At the HSE level, the (110) surface of V2RhPd2 (space group #139) (3.8 Å film) (remark: doubtful: it includes the strain energy of another functional's geometry) shows a surface energy σ of 2.08 J m⁻².
According to HSE, the (11-20) surface of RbLiRhF6 (space group #149) (10.5 Å film) has a computed band-gap energy of 0.97 eV.
At the HSE12s level, germanium on the niobium site (Ge_Nb) in cubic perovskite BaNbO3 (25% Ge) shows an average DOS within approximately ±0.4 eV of the Fermi level of 0.268 states/eV per atom.
According to LDA, the (10-10) surface of CaAgBi (space group #186) (4.2 Å film) has an ionization energy of 4.41 eV.
At the r²SCAN+D4 level, the (100) surface of Sr2As (space group #139) (9.5 Å film) shows a vacuum work function of 2.39 eV.
According to r²SCAN, D019 Fe3Ge (space group P63/mmc) has an average DOS within approximately ±0.2 eV of the Fermi level of 0.530 states/eV per atom, a spin polarisation near the Fermi level of -12.49 % and a highest spin moment of any atom of 2.485 μ_B. When Fe3Ge (P63/mmc) is measured, the ordered moment is 2 μB (hexagonal kagome, Mn3Sn type, for Fe).
According to MACE-MPA-0+D3(BJ) (machine-learned potential), K2HgCl4 (space group C2/m) has a frequency of the lowest Γ-point optical mode (negative values denote imaginary frequencies) of 27.46 cm⁻¹.
At the LDA level, the neutral nitrogen interstitial (N_i) in Mg8In (space group #139) (27-atom cell, Mg-rich) (remark: doubtful: it includes the strain energy of another functional's geometry) shows a formation energy of -1.81 eV.
At the BEEF-vdW level, PbPo (space group Fm-3m) shows a computed widest gap in the density of states around E_F of 0.453 eV and a computed electronic gap between occupied and empty levels of 0.453 eV.
According to rVV10, a freestanding sheet of CoTeBr (space group #12) (1 layer) has an ionization energy of 5.32 eV.
According to HSE, the (010) surface of Hf4CN (space group Cmmm) (15.1 Å film) has an average DOS within approximately ±0.2 eV of the Fermi level of 0.370 states/eV per atom.
At the GGA-PBEsol level, the (001) surface of Pd6Au5Ag (space group #10) (13.7 Å film) shows a vacuum work function of 5.42 eV.
According to RS-DDH, MgZn3S2TeSe (space group Pm) has a computed band-gap energy of 2.26 eV.
At the GGA-PBEsol level, the (110) surface of TaAu5 (space group #123) (8.2 Å film) shows an average DOS within approximately ±0.2 eV of the Fermi level of 0.595 states/eV per atom.
According to r²SCAN, oxygen on the fluorine site (O_F) (site 1 of 3) in CaPdF5 (space group #15) (3.33% O) (remark: doubtful: the cells may be in different spin or electronic states, so their differences needn't come from the stated change) has a mean dopant–neighbour distance over the 3 closest atoms of 2.104 Å and a volume change per atom of -0.829 %.
At the r²SCAN level, the (11-20) surface of YScCSe (space group #186) (7.2 Å film) shows an ionization energy of 4.01 eV.
According to HSE, Ba substituting for Rb in RbICl (space group P-1) (1 in 10) has a substitutional energy of -2.09 eV.
At the r²SCAN+SOC level, the (100) surface of K2LaReN4 (space group #82) (6.1 Å film) shows an ionization energy of 2.75 eV.
According to rVV10, a neutral S-on-Ga antisite (site 7 of 8) in Ga8TeSe5S2 (space group P3m1) (48-atom cell, from the pure elements) has a formation energy of 2.19 eV.
According to GGA-PBEsol, PtPd4AgAu3 (space group #44) has an average DOS within approximately ±0.4 eV of the Fermi level of 0.865 states/eV per atom and a ΔH_mix relative to PtPd4Ag4 (I4/mmm) and PtPd4Au4 (I4/mmm) of -7.052 meV atom⁻¹.
According to WC, LuTlPo2 (space group #166) has a harmonic mean of the directional hole effective masses of 0.125 mₑ.
According to r²SCAN+SOC, the (10-10) surface of V3Mo3Sb2 (space group R32) (6.1 Å film) (remark: doubtful: it includes the strain energy of another functional's geometry) has a surface energy σ of 2.15 J m⁻².
According to r²SCAN+D3(BJ), silicon on the antimony site (Si_Sb) in SbAsTe3 (space group #12) (1 in 6) has a substitutional energy of 0.73 eV.
According to LDA, selenium on the tin site (Se_Sn) in Cu2HgSnS4 (space group #121) (1 in 5) (remark: doubtful: it includes the strain energy of another functional's geometry) has a substitutional energy of 2.34 eV.